Calculated properties

## Ni4N (space group Pm-3m)
DFT (LDA) results
magnetic moment per atom: 0.2 μB per atom

## hexagonal YCuSn (space group P63mc, hexagonal)
hybrid DFT (HSE06) results
heat of formation: -0.7 eV/atom

## tetragonal BaMgO2 (space group P4/nmm, tetragonal)
DFT (PBEsol) results
remark: doubtful: the cell is unstable against strain in DFT
single-crystal elastic constant C11: 98.81 GPa
single-crystal elastic constant C12: 175.0 GPa
single-crystal elastic constant C13: 42.75 GPa
single-crystal elastic constant C33: 173.6 GPa
single-crystal elastic constant C44: 39.74 GPa

## tetragonal Ir6SiGe (space group I-42m, tetragonal), uniaxial [001] strain of +0.75%
DFT (r2SCAN) results
remark: without LO-TO splitting
highest optical phonon frequency at Γ: 408 cm⁻¹

## orthorhombic Rb3Au2I (space group Immm, orthorhombic)
hybrid DFT (HSE06) results
V/N: 48 A^3/atom

## rhombohedral In3AlAs4 (space group R3m, rhombohedral)
SOGGA results
frequency of the lowest Γ-point optical mode (negative values denote imaginary frequencies): 35.63 cm⁻¹

## trigonal GeSi5C5Sn (space group P3m1, trigonal)
BLYP results
density of states within about 0.4 eV of the Fermi energy: 0.118 states/eV per atom

## orthorhombic SiGe7 (space group Pmm2, orthorhombic)
rSCAN results
remark: doubtful: it includes the strain energy of another functional's geometry
heat of formation: 0.0 eV/atom

## hexagonal Hf6PtAl2 (space group P-62m, hexagonal), biaxially strained by -3% in the (11-20) plane, cell otherwise fixed
DFT (r2SCAN) results
mean nearest-neighbor separation: 2.775 angstrom
minimum first-shell coordination distance d_min of Hf: 2.658 angstrom
distance from hafnium to the furthest atom in its first coordination sphere: 3.238 angstrom

## monoclinic Cd3HgZn2Se6 (space group Cm, monoclinic)
hybrid DFT (HSE06) results
V/N: 27 A^3/atom

## cubic CaAlF6 (space group Fm-3m, cubic), uniaxial [111] strain of +1.5%
DFT (PBEsol) results
frequency of the lowest Γ-point optical mode (negative values denote imaginary frequencies): 46.65 cm⁻¹

## monoclinic Pb2GeSiSe8 (space group C2/m, monoclinic)
DFT (r2SCAN) results
remark: without LO-TO splitting
highest optical phonon frequency at Γ: 341 cm⁻¹

## cubic In6Al2O (space group Fm-3m, cubic)
hybrid DFT (HSE06) results
incompressibility: 44 GPa

## tetragonal MnCo3Ga4 (space group P4/mmm, tetragonal), uniaxial [001] strain of +3%
DFT (r2SCAN) results
frequency of the lowest Γ-point optical mode (negative values denote imaginary frequencies): 85.95 cm⁻¹

## trigonal Ag2Al7 (space group P-31m, trigonal)
PET-OMat-S (machine-learned potential) results
incompressibility: 79 GPa

## L12 CoPd3
DFT (PBEsol) results
density of states within about 0.4 eV of the Fermi energy: 1.421 states/eV per atom
spin polarization near the Fermi level: -58.98 %
highest phonon frequency at q = 0 for the cell used in the calculation: 269.5 cm⁻¹
maximum local spin moment: 2.070 Bohr magnetons
experiment: CoPd3 (phase not stated): ordered moment = 1.92 μB (for Co, neutron diffraction)

## Li5Cd4 (space group P-3m1), on the lattice of Li5In4
DFT (PBEsol) results
density of states within about 0.2 eV of the Fermi energy: 0.377 states/eV per atom

## monoclinic Sr2ZnO2Br2 (space group C2/m, monoclinic)
hybrid DFT (HSE06) results
V/N: 22 A^3/atom

## tetragonal K2NiCl4 (space group P4/mmm, tetragonal)
PBEsol+DMFT results
largest paramagnetic-state d-shell local moment at long times: 1.833 Bohr magnetons
largest instantaneous d-shell magnetic moment: 1.877 Bohr magnetons

## wurtzite indium(III) antimonide (space group P63mc, hexagonal)
DFT (r2SCAN) results
cell parameter a: 4.623 angstrom
c: 7.609 angstrom
theoretical density: 5.579 g/cm³
mean nearest-neighbor separation: 2.836 angstrom
minimum first-shell coordination distance d_min of Sb: 2.836 angstrom
distance from antimony to the furthest atom in its first coordination sphere: 2.846 angstrom
experiment: InSb (P63mc): a = 4.571, c = 7.522 Å (nanostructure, X-ray diffraction); InSb (zincblende, F-43m): density = 5.7751 g/cm³ (300 K)

## RbCrF6 (space group R-3), -1.2% biaxial strain in the (0001) plane
HSEsol results
maximum local spin moment: 0.886 Bohr magnetons
strain-induced change in total energy: 0.465 meV/atom
mean in-plane stress σ∥ (positive = tensile): -0.429 GPa

## Pt3HgO6 (space group Cmmm)
HLE17 results
remark: doubtful: the gap is so narrow that the bands may be inverted
conduction-band effective mass: 5.31 mₑ

## Pb2CdS3 (space group Immm)
SevenNet-l3i5 (machine-learned potential) results
heat of formation: -0.5 eV/atom

## trigonal LuGa3Al2 (space group P-3m1, trigonal)
r²SCAN-L results
density of states within about 0.2 eV of the Fermi energy: 0.207 states/eV per atom